Computed values

In (Pm-3m, no. 221), at a pressure of 1 GPa; DFT (PBE); average volume per atom: 28.6 Å³ per atom; vs experiment: In (I4/mmm) at ambient pressure: volume = 25.49 Å³/atom (diffraction)
Ag5CuSn2 (Pmm2, no. 25); DFT (PBEsol); DOS within ~0.2 eV of E_F: 0.270 states/eV per atom
Al2AsN (Cm, no. 8), biaxial ε_∥ = -1%, (010) plane; revTPSS (remark: doubtful: the gap is so narrow that the bands may be crossed or inverted); computed lowest direct band-gap energy E_dir: 0.333 eV
Al7As4Sb3 (R3m); DFT (PBE); average volume per atom: 26.3 Å³ per atom
ZrSiO4 (P21/c, no. 14); DFT (PBEsol); average volume per atom: 10.0 Å³ per atom; vs experiment: ZrSiO4 (I41/amd): volume = 10.94 Å³/atom (diffraction)
Nb5C2N3 (R-3m, no. 166); DFT (PBEsol); DOS within ~0.2 eV of E_F: 0.444 states/eV per atom
Sc2TaNbO8 (C2, no. 5); LAK (remark: doubtful: it includes the strain energy of another functional's geometry); formation energy per atom: -3.42 eV/atom
NiCu2Al (F-43m), at 3 GPa; DFT (PBEsol); average volume per atom: 11.4 Å³ per atom
LiGaSTe (Pm); PET-OMat-S (machine-learned potential) (remark: doubtful: the cell's symmetry or starting geometry may have kept it from a lower structure); formation energy per atom: -0.63 eV/atom
CrF3 (R-3c), spins alternating (0001) planes; DFT (PBEsol); magnetic moment: 0.00 μB per atom
NbV2MoS6 (R3); DFT (PBEsol); mass density: 4.991 g/cm3; average nearest-neighbor distance: 2.357 Å; a-axis length: 5.656 Å; lattice parameter c: 17.40 Å; average distance from the S site to its 4 nearest neighbors: 2.390 Å
Ti2SnMoS8 (C2/m, no. 12), +3.6% shear, axes [010] and [100]; DFT (PBEsol); DOS within ~0.4 eV of E_F: 0.407 states/eV per atom; energy difference ΔE with respect to the unstrained lattice: 2.970 meV per atom; shearing stress (τ): 1.284 GPa
ordered Mg0.5Zn0.5O (P4/mmm, no. 123), biaxial ε_∥ = +3%, (001) plane; LAK (remark: doubtful); min. optical phonon freq. at Γ (imag. as negative): 227.1 cm-1
GeZnSSe (P-6m2, no. 187); HSE03 (remark: doubtful: the step to a band edge, which was taken from another method's bands, may not hold here); computed band gap E_g: 0.47 eV
LiNbF3 (P63/mmc, no. 194); DFT (PBE); elastic constant C33: 107.0 GPa; elastic constant C44: 1.29 GPa
beta-quartz SiO2; DFT (PBEsol); average volume per atom: 13.8 Å³ per atom; vs experiment: volume = 13.23 Å³/atom (diffraction)
TiN (Fm-3m, no. 225), lattice fixed to that of ZrN; DFT (PBE) (remark: without LO-TO splitting); highest-frequency Γ mode without LO–TO splitting: 242 cm-1
Cu3Ti-type Cu3Sn, (001) biaxial strain, ε_∥ = +2.4%, ε_⊥ = 0; r2SCAN+rVV10; computed band gap E_g: 0.00 eV; vs experiment: unstrained Cu3Sn (phase not stated): band gap = 0 eV (a metal, no gap)
EuAl2Si2 (P-3m1), +0.5% uniaxial strain along [0001]; DFT (PBE); a-axis length: 4.188 Å; lattice parameter c: 7.037 Å; mass density: 4.072 g/cm3; average nearest-neighbor distance: 2.628 Å; shortest center-to-vertex distance in the Al coordination polyhedron: 2.521 Å; d_max from Al to its first coordination shell: 2.590 Å; vs experiment: unstrained EuAl2Si2 (P-3m1): a = 4.178, c = 7.249 Å (single crystal, 298 K, single-crystal X-ray diffraction)
C, two-dimensional crystal, both in-plane lattice constants changed by +1.2%; DFT (PBEsol); energy difference ΔE with respect to the unstrained lattice: 9.358 meV per atom; average in-plane stress (tensile positive): 4.810 N/m
ThSi (Pnma, no. 62); optB88-vdW; computed band gap E_g: 0.00 eV
CuGaTi2O6 (R3, no. 146), -0.8% strain applied along the [1-100] axis; SevenNet-0 (machine-learned potential); energy difference ΔE with respect to the unstrained lattice: 0.384 meV per atom; applied uniaxial stress (σ > 0 for tension): -1.447 GPa
BP (P-6m2), +1% biaxial strain in the (0001) plane; DFT-LDA; average volume per atom: 15.8 Å³ per atom; vs experiment: unstrained BP (F-43m): volume = 11.77 Å³/atom (diffraction)
ordered ReSe0.5Te1.5 (P3m1, no. 156), at a pressure of 6 GPa; rev-vdW-DF2; DOS within ~0.2 eV of E_F: 0.679 states/eV per atom
Cd2BiI, sheet; HSE06 hybrid DFT (remark: doubtful); EA: 3.95 eV
ordered Ta0.5Nb0.5W (C2/m, no. 12), ordered C2/m structure with 67% unlike-atom pairs; DFT (PBEsol); DOS within ~0.4 eV of E_F: 0.662 states/eV per atom; energy relative to the ordered P2/m structure: -3.408 meV per atom
MgSnN2 (R-3m, no. 166); DFT (PBEsol); average volume per atom: 11.2 Å³ per atom
IrNiSi4 (P4/mmm); DFT (PBEsol); elastic constant C33: 244.0 GPa; elastic constant C44: 74.73 GPa; Hill-averaged Poisson ratio: 0.369; v_L (polycrystal): 5.937 km/s; polycrystalline shear wave velocity: 2.706 km/s; Debye temperature from elastic constants: 375.8 K
GeTe (Pnma, no. 62); rVV10; Hill shear modulus: 22.42 GPa; Hill-averaged Young's modulus: 52.89 GPa; energy per atom referenced to the R3m structure: 20.48 meV per atom; Hill-averaged Poisson ratio: 0.179; vs experiment: GeTe (R3m): shear modulus = 23.4 GPa (ultrasonic pulse-echo time of flight); GeTe (rhombohedral, R3m): Young's modulus = 58.5 GPa (ceramic, 300 K, derived from ultrasonic sound velocities), Poisson's ratio = 0.25 (ceramic, 300 K, derived from ultrasonic sound velocities)
ReMnPt4Ga2 (R-3m); DFT (PBE); magnetic moment: 0.71 μB per atom
Pb2TiSnO6 (I4/m, no. 87), biaxial ε_∥ = +1%, (110) plane; DFT-LDA; electron effective mass m*: 0.32 m_0
Na3Ag2F5 (Immm), -1% uniaxial strain along [001]; DFT (PBE); d_max from Na to its first coordination shell: 2.445 Å; average transverse strain: 0.378 %